Simulation summary

## AgIn2Sn2 (I4mm), (110) surface, 11.5 Å film
vdW-DF3-opt2 results
workfunction: 4.16 eV

## Ga3AgPt4Ca2 (P-4m2)
r2SCAN+SOC results
N(E) within ~0.4 eV of EF: 0.356 states/eV per atom

## AlCo2Sc (Pm-3m)
r2SCAN results
N(E) within ~0.4 eV of EF: 0.474 states/eV per atom
νH: 0.254
polycrystalline longitudinal sound velocity: 6.821 km/s
vt (polycrystal): 3.919 km/s
Debye temperature (elastic): 550.6 K

## thorium monoantimonide (Pm-3m), (110) slab, t_film = 13.5 Å
v2-sregTM results
N(E) within ~0.2 eV of EF: 0.991 states/eV per atom

## barium indate (Pmm2), neutral indium vacancy (V_In) (4-fold site), periodic cell with 36 atoms
HSE12s results
remark: doubtful: the moment doesn't fit the electron count, so bands are partly filled on this k-mesh
calculated maximum gap around the Fermi energy: 1.308 eV
calculated HOMO-LUMO gap: 0.000 eV
net magnetic moment of the simulation cell (spin only): 2 Bohr magnetons
max. atomic spin moment ms: 0.858 Bohr magnetons
expt.: Ba2In2O5 (Ima2): optical gap = 2.94 eV (at an unstated temperature, by diffuse reflectance spectroscopy, on a polycrystal)

## monoclinic Cu2SiS3 (Cc), (010) surface, 11.0 Å film
PBEsol results
surface formation energy: 0.49 J/m2

## IrRb4O4 (I4/m), (100) slab, t_film = 12.2 Å
HISS results
remark: not the ground state
calculated bandgap energy: 1.82 eV

## Rh3La2MgGe4 (P-4m2), neutral antisite rhodium on the germanium sublattice (Rh_Ge) (site 1 of 3), periodic cell with 30 atoms
r2SCAN results
N(E) within ~0.4 eV of EF: 0.617 states/eV per atom

## SbAsTe3 (Pnma)
HSE06+D3 results
length of lattice vector a: 10.22 angstrom
unit-cell edge length b: 4.103 angstrom
lattice parameter c: 14.79 angstrom
density ρ: 6.207 g cm⁻³
average nearest-neighbor distance: 2.800 angstrom
average spacing between neighboring layers: 7.394 angstrom

## Zr7In (Fm-3m), neutral Zr vacancy (next to 12 Zr), 32-atom cell, In-rich
HSE06 results
remark: doubtful: it includes the strain energy of another functional's geometry
formation energy: 1.86 eV

## Fe2MoV5 (I4/mmm)
r2SCAN results
N(E) within ~0.4 eV of EF: 0.657 states/eV per atom

## VNi2S4 (Imma), platinum replacing nickel (Pt_Ni) (4-fold site), 1 out of 8
LDA results
N(E) within ~0.4 eV of EF: 0.610 states/eV per atom
spin polarisation in the vicinity of the Fermi level: 2.33 %
net magnetic moment of the simulation cell (spin only): 1.087 Bohr magnetons
max. atomic spin moment ms: 0.451 Bohr magnetons

## MoW3 (P4/nmm)
WC results
N(E) within ~0.2 eV of EF: 0.490 states/eV per atom

## Al2CS (I-42d)
PBEsol results
incompressibility: 117 GPa

## Rb2Cu2HfTe4 (C2/m)
r2SCAN results
length of lattice vector a: 15.70 angstrom
unit-cell edge length b: 4.218 angstrom
lattice parameter c: 8.585 angstrom
β (conventional cell): 109.1 deg

## NiPtS4 (P2/m), 2D form, thickness 1 layer
rMS-RPBEl results
remark: doubtful: it includes the strain energy of another functional's geometry
E_form: -0.22 eV per atom

## Y4MgTe5 (I4/m)
HSE06 results
remark: doubtful: it includes the strain energy of another functional's geometry
E_form: -1.40 eV per atom

## AlFe3Si2 (P4/mmm), chromium replacing iron (Cr_Fe) (next to 4 Al, 6 Fe and 4 Si), 1 out of 12
PBEsol results
N(E) within ~0.4 eV of EF: 0.571 states/eV per atom
spin polarisation in the vicinity of the Fermi level: -8.26 %
net magnetic moment of the simulation cell (spin only): 2.825 Bohr magnetons
max. atomic spin moment ms: 1.723 Bohr magnetons

## Al3AuCa3Ge2 (P31m), neutral antisite aluminum on the calcium sublattice (Al_Ca), periodic cell with 27 atoms
HSEsol results
N(E) within ~0.4 eV of EF: 0.195 states/eV per atom

## InAl3Ga2Se5S (Cm)
PET-OMAD-S+D3(BJ) (machine-learned potential) results
incompressibility: 37 GPa

## WCo4Al (P-3m1), (10-10) surface, 12.0 Å film
WC results
N(E) within ~0.2 eV of EF: 1.389 states/eV per atom
spin polarisation in the vicinity of the Fermi level: -36.72 %
max. atomic spin moment ms: 1.529 Bohr magnetons

## Al2Ag3Au3 (P-62m), (10-10) slab, t_film = 18.8 Å
LDA results
N(E) within ~0.2 eV of EF: 0.272 states/eV per atom

## Al4In2Te5Se (Cm)
MS-B86bl results
calculated bandgap energy: 1.78 eV

## NbMo4SSe9 (Cm), sheet, 1 layer
r2SCAN+D3(BJ) results
cleaving energy: 0.50 J/m2